Calculated properties

DFT-HSE06 run on MnFe8Pd2Ni (Pmm2) (remark: doubtful: the cell isn't fully relaxed) finished: cell volume per atom = 13 A^3/atom
DFT-r2SCAN run on rock-salt HfC finished: cell volume per atom = 12 A^3/atom
PET-OMat-S (machine-learned potential) run on NiCoTi2Si2 (No. 160) finished: cell volume per atom = 15 A^3/atom
DFT-PBEsol run on Li2AgAuAs4 (P1) finished: cell volume per atom = 20 A^3/atom
rev-vdW-DF2 run on Ti2WNbTe8 (No. 25) finished: cell volume per atom = 27 A^3/atom
SCAN run on Ti2WO6 (No. 162) finished: cell volume per atom = 10 A^3/atom
r2SCAN+D3(BJ) run on VZrHfTe6 (No. 8), spins antiparallel between neighbouring (110) planes finished: cell volume per atom = 29 A^3/atom
DFT (LDA) run on GaNi5As (No. 123) finished: cell volume per atom = 11 A^3/atom
WC run on Mg2SiTe4 (No. 121) finished: cell volume per atom = 33 A^3/atom
EAM (force field) run on NiCoZr2 (No. 38), -3% axial strain in the [001] direction (remark: doubtful: it relaxed to a cell whose proportions differ from the given one's by over 8%) finished: cell volume per atom = 16 A^3/atom
DFT (LDA) run on D03-ordered AlFe3, +2% equibiaxial strain in (111) finished: cell volume per atom = 11 A^3/atom
PET-OMAD-S (machine-learned potential) run on InAl5P2As4 (No. 156), +1% axial strain in the [1-100] direction finished: cell volume per atom = 23 A^3/atom
DFT-PBEsol run on NiPdTi2Si4 (No. 6), -2.4% axial strain in the [010] direction finished: cell volume per atom = 13 A^3/atom
DFT-r2SCAN run on PtTa3 (No. 65), pressure: 8 GPa finished: cell volume per atom = 17 A^3/atom
DFT-PBEsol run on M-Nb2O5 (No. 139), +1% axial strain in the [110] direction finished: cell volume per atom = 14 A^3/atom; vs measured: unstrained Nb2O5 (I4/mmm): volume 14.29 Å³/atom (diffraction)
DFT-r2SCAN run on Ga4AlN2As3 (R3m), +1% biaxial strain in the (0001) plane finished: cell volume per atom = 18 A^3/atom
PET-MAD-S 1.6 (machine-learned potential) run on PdCa2H4 (No. 139) finished: cell volume per atom = 12 A^3/atom
DFT-PBEsol run on Nb5Ag3 (C2/m) finished: cell volume per atom = 17 A^3/atom
DFT-r2SCAN run on PtRh2Lu3 (No. 123) finished: cell volume per atom = 19 A^3/atom
r2SCAN+D3(BJ) run on NaS2TaO7 (No. 63) finished: cell volume per atom = 13 A^3/atom
DFT-r2SCAN run on GaCoLuO4 (No. 8), pressure: 12 GPa finished: cell volume per atom = 11 A^3/atom
r2SCAN+D3(BJ) run on AgSe2O5 (No. 15), -4.5% equibiaxial strain in (001) finished: cell volume per atom = 14 A^3/atom
DFT-PBEsol run on Cu2Mg2CsAs3 (No. 47), pressure: 1 GPa finished: cell volume per atom = 22 A^3/atom
DFT-r2SCAN run on CuCaAsF (No. 129) finished: cell volume per atom = 16 A^3/atom